First-principles data

r2SCAN gives Ga9ON7 [P3m1] a B0 of 166 GPa. r2SCAN gives Sr2AlRhO6(11-20) [P6_3/mmc] a surface formation energy of 1.09 J m-2. r2SCAN gives wolframite-type gallium niobate a total magnetic moment per atom of 0.00 μ_B/atom. r2SCAN predicts that Zr4TiSi3 [I4/mcm] (remark: the magnetic order is undecided) has a total magnetic moment per atom of 0.31 μ_B/atom. HSE06, of the electrons alone, at long wavelengths gives CaB2O4 [Pbcn] an optical anisotropy Δn of 0.128 and an optical refractive index of 1.616. r2SCAN gives MoPt2 [C2/m] (no spin) a volume of 15.1 Å³ per atom. In experiments on MoPt2 (Immm), the volume is 15.06 Å³/atom (diffraction). r2SCAN gives ThZrNi2InBi [Fdd2] a B0 of 106 GPa. r²SCAN+rVV10 gives Zn3AsI3 [Pmm2] an electron effective mass in the lightest direction of 0.18 m_0, a largest principal value of the conduction-band effective mass tensor of 0.24 m_0, a conduction-band density of states effective mass of 0.19 m_0, an energy of the next band above the CBM at the same k-point, relative to the CBM of 1.09 eV, a minimum energy separation to the next conduction band for states near the CBM of 1.02 eV and a magnitude of the exchange splitting of the conduction band edge of 0.00 eV. r²SCAN+U predicts that BaCu6O4 [I4122] has a density of 5.64 g/cc and an energy relative to competing phases of 36 meV atom⁻¹. r2SCAN predicts that Ba9Pb16Zr8O25Se2S14(001) [I4/mmm] has a surface formation energy of 0.22 J m-2. r2SCAN gives NH4Ga4F12 [I-43m] a B0 of 104 GPa. r2SCAN gives the (010) surface of Hf8O15 [Imm2] a surface formation energy of 1.33 J m-2.